Computed values

[DFT (PBEsol)] MgSc6Cu5(010) slab (No. 65), 20.8 Å thick layer: calculated energy band gap = 0.00 eV
[HISS] Sc4RhAu2Ag(10-10) slab (No. 166), 6.8 Å thick layer: calculated energy band gap = 0.00 eV
[DFT (r2SCAN)] Ta3V (Fm-3m), (110) surface, 6.8 Å film: calculated energy band gap = 0.00 eV
[hybrid DFT (HSE06)] fluorite NpO2(110) slab, 9.4 Å thick layer: calculated energy band gap = 2.58 eV; vs measured: NpO2 (Fm-3m): optical gap = 2.85 eV (give or take 0.1, at room temperature, by optical absorption, on an epitaxial film)
[PBEsol+DMFT] Zr2TiO4 (No. 69): calculated energy band gap = 0.00 eV
[N12] Na2CN2 (C2/m), (010) surface, 19.8 Å film: calculated energy band gap = 2.67 eV
[HSE12s] CsPbI3(110) slab (No. 63), 9.0 Å thick layer: calculated energy band gap = 3.19 eV
[HSE06+D3(BJ)] HfZr2STe5 (No. 8), 2D form, layer count 2: calculated energy band gap = 0.00 eV
[sX-LDA] LaRuSbO6 (P312): calculated energy band gap = 1.73 eV
[AM05] LaZr2Sn (Cmcm), (001) surface, 4.4 Å film: calculated energy band gap = 0.00 eV
[HISS] TiNiSb (F-43m), (110) surface, 8.3 Å film: calculated energy band gap = 0.00 eV
[r2SCANh] Ti3Pt4Bi4 (No. 121): calculated energy band gap = 0.96 eV
[DFT (LDA)] ScPd6Ge2 (No. 189): calculated energy band gap = 0.00 eV
[hybrid DFT (HSE06)] Al6N4AsP (No. 8): calculated energy band gap = 3.09 eV
[hybrid DFT (HSE06)] V2MoOs (No. 225): calculated energy band gap = 0.00 eV
[hybrid DFT (HSE06)] Nb2SnTe6 (No. 12): calculated energy band gap = 0.00 eV